Calculations on RuGe2 (C2/m, No. 12) (at 15 GPa) with MGGAC (remark: doubtful: the average over energy may be far from the value at the Fermi level itself, and can even change the other way) yield an electronic DOS in a window of about ±0.2 eV centered on the Fermi energy of 0.145 states/eV per atom. Calculations on Ca2Mg2Se3S (Amm2) with SevenNet-0+D3(BJ) (machine-learned potential) yield a formation energy per atom of -1.67 eV/atom. Calculations on Ac2O2Se (P-3m1, No. 164) with DFT-r2SCAN yield a mean electronic dielectric constant ε∞ of 4.735, a direction-averaged n(0) of 2.176 and a birefringence Δn (ne − no) of 0.026. With DFT (LDA), we obtain for ordered AlAs0.8Sb0.2 (Imm2, No. 44) a reciprocal of the direction-averaged inverse hole effective mass of 0.336 m_e. With PET-OMAD-S+D3(BJ) (machine-learned potential), we obtain for CuF3 (R-3c, No. 167) (+2.4% biaxial strain in the (10-10) plane, other dimensions held) a strain energy of 5.586 meV atom⁻¹ and an average in-plane stress (tensile positive) of 3.040 GPa. Calculations on ordered Zr2Se0.5S0.5 (P-6m2, No. 187) with PET-MAD-S 1.6 (machine-learned potential) yield a bulk modulus B0 of 105 GPa. With HISS, we obtain for beta-BeO (+4.5% uniaxial strain along [100], other dimensions held) a calculated lowest direct band-gap energy E_dir of 9.920 eV. As measured, unstrained BeO (wurtzite, P63mc) has a band gap of 10.6 eV. Calculations on LaNiCu2 (R-3m, No. 166) with optB86b-vdW yield a formation energy per atom of -0.16 eV/atom. With rVV10, we obtain for Tl2Ga2S3Te (P3m1) (at 1 GPa) a lowest Γ-point phonon frequency excluding acoustic modes (imaginary reported as negative) of 18.57 cm^-1. With DFT-r2SCAN, we obtain for Pb3SnSe4 (P4/mmm, No. 123) an average volume per atom of 29.0 Å^3/atom. With DFT-r2SCAN, we obtain for Sr2Ca2Sb2S (I4/mmm) (on the lattice of Sr2Ca2Bi2S) a calculated bandgap of 1.25 eV. Calculations on CdZn6S7 (R3m, No. 160) with DFT-r2SCAN yield a reciprocal of the direction-averaged inverse hole effective mass of 0.633 m_e.